First-principles data

## SrLi2SiTe4 in I222
PBEsol results
average volume per atom: 29.0 Å³ per atom

## Ni2CoTaO6 in R3
PBEsol results
average volume per atom: 10.0 Å³ per atom

## NbWMoSe6 in P3m1
GFN1-xTB (tight binding) results
remark: doubtful: it relaxed to a cell whose proportions differ from the given one's by over 8%
average volume per atom: 18.6 Å³ per atom

## LaLiCdAs2 in P3m1, -1.5% biaxial strain in the (0001) plane
PET-OMAD-S (machine-learned potential) results
average volume per atom: 22.9 Å³ per atom

## Ba5P2OSe in P4/mmm
r2SCAN results
average volume per atom: 33.8 Å³ per atom

## BaScAuTe3 in Cmcm, -0.8% biaxial strain in the (001) plane
PET-OMat-S+D3(BJ) (machine-learned potential) results
average volume per atom: 29.0 Å³ per atom

## Y2Ni3 in Cmce
PBEsol results
average volume per atom: 16.8 Å³ per atom

## AgCeCu2 in P63/mmc
PBEsol results
average volume per atom: 18.0 Å³ per atom

## Ba3RhC3N3 in P63/m, +1.6% uniaxial strain along [11-20]
PET-OMat-S (machine-learned potential) results
average volume per atom: 22.5 Å³ per atom

## Ag3AsO4 in C2/c
r2SCAN results
average volume per atom: 14.7 Å³ per atom
experiment: Ag3AsO4 (P-43n): volume 14.31 Å³/atom (diffraction)

## ZrNi2Si2 in I4/mmm
PBEsol results
average volume per atom: 13.4 Å³ per atom
experiment: volume 13.61 Å³/atom (diffraction)

## MnPt2Se6 in C2/m, no spin
rev-vdW-DF2 results
average volume per atom: 21.3 Å³ per atom

## Sr2Ni3 in P-3m1
PBEsol results
average volume per atom: 24.3 Å³ per atom

## V8Ru3Pd in P4/mmm
PBEsol results
average volume per atom: 13.1 Å³ per atom

## Ca2IrZnC in P4/mmm, at 5 GPa
r2SCAN results
average volume per atom: 18.8 Å³ per atom

## NiAlSn in I4mm
r2SCAN results
average volume per atom: 17.1 Å³ per atom

## CuGa4MnSe8 in R3m
HSE06 results
average volume per atom: 21.7 Å³ per atom

## Cs2UCl6 in P-3m1
PET-OMat-S (machine-learned potential) results
average volume per atom: 35.5 Å³ per atom
experiment: volume 32.80 Å³/atom (diffraction)

## LuNi6Se8 in Fm-3m
PBEsol results
average volume per atom: 23.2 Å³ per atom

## Ni5Al6 in Immm
PET-OMat-S (machine-learned potential) results
average volume per atom: 12.8 Å³ per atom

## NiRhPdGa in F-43m
PBEsol results
average volume per atom: 13.0 Å³ per atom

## ScNbCN in P-6m2
PBEsol results
average volume per atom: 11.1 Å³ per atom

## GdVO4 in I41/amd, +1.5% biaxial strain in the (100) plane
r2SCAN results
average volume per atom: 14.1 Å³ per atom
experiment: unstrained GdVO4 (I41/amd): volume 13.63 Å³/atom (diffraction)

## Ti2Rh2Co2ZnAl in Imma
r2SCAN results
average volume per atom: 12.9 Å³ per atom